Simulation summary

crystal & symmetry & case & theory & result & expt. \\
\hline
Zr-Ni-Al compound ZrNiAl & P6̄2m & - & DFT-PBE & shear modulus μ 70 GPa; Young modulus 180 GPa & - \\
TaPtSi & Pnma & - & DFT-r2SCAN & crystallographic density Dx 14.84 g cm⁻³; energy relative to competing phases -34 meV/atom; crystal binding energy relative to isolated atoms 6.86 eV per atom; density of states at the Fermi level 0.48 per eV per atom & - \\
Zr6RuSn2 & P-62m & - & PBEsol, Reuss's bound at 300 K & BR (300 K, PBEsol) 114.9 GPa & - \\
RbTaSe₃ (rubidium tantalum selenide) & P6₃mc & - & HSEsol & magnetic moment 0.00 μ_B/atom & - \\
Mn4SbAs & P4mm & - & DFT-r2SCAN & formation energy from the elements -0.24 eV per atom & - \\
Ba2CdAs2 & Cmc21 & - & DFT-HSE06 & calculated minimum direct band gap 1.03 eV; crystallographic density Dx 5.44 g cm⁻³; energy relative to competing phases -75 meV/atom & - \\
GeNRu₂Sr₂ & Immm & - & DFT-r2SCAN & crystallographic density Dx 6.11 g cm⁻³; energy relative to competing phases 39 meV/atom; crystal binding energy relative to isolated atoms 4.65 eV per atom; density of states at the Fermi level 0.46 per eV per atom & - \\
CaCd₂MnTe₄ (calcium cadmium manganese telluride) & Pmn2₁ & - & r²SCAN+rVV10 & crystallographic density Dx 4.81 g cm⁻³; energy relative to competing phases 105 meV/atom; crystal binding energy relative to isolated atoms 3.07 eV per atom & - \\
LaAgAu & Pnma & - & DFT-r2SCAN & formation energy from the elements -0.64 eV per atom & - \\
BC₈Ce & C2/m & - & DFT-PBE & formation energy from the elements -0.08 eV per atom & - \\
RbBr₃ (rubidium bromide) & I4/mcm & gap: HSE06, wavelength: 589, thickness: 500 & r²SCAN+rVV10 with independent particles and HSE06's gap & IPA optical dielectric constant 5.01 & - \\
RbMgBr₃ (rubidium magnesium bromide) & P6₃/mmc & - & DFT-HSE06 & calculated band gap 5.23 eV & - \\
AsH₉N₂O₄ & P2₁/c & - & r²SCAN+rVV10 & mean atomic volume 8.7 Å3/atom & volume 9.01 Å³/atom (293 K, diffraction) \\
MnNbI₆ (manganese niobium iodide) & P312 & double counting: following, kelvin: 600 & PBEsol+DMFT at 600 K, paramagnetic & largest dynamically screened local magnetic moment along a single axis in the paramagnetic phase (DMFT) 4.8 Bohr magnetons; maximum root-mean-square z component of the instantaneous local moment in DMFT 4.82 Bohr magnetons & - \\
CuHf₄N₃ (copper hafnium nitride) & R3̄m & - & DFT-r2SCAN & crystallographic density Dx 12.91 g cm⁻³; energy relative to competing phases 81 meV/atom; crystal binding energy relative to isolated atoms 6.88 eV per atom; density of states at the Fermi level 0.25 per eV per atom & - \\
Ba2NiH5 & I4mm & - & DFT-r2SCAN & max. atomic moment 0.73 Bohr magnetons; spontaneous magnetization 0.00 T; energy change from FM to the most stable non-FM ordering -42 meV per magnetic atom & - \\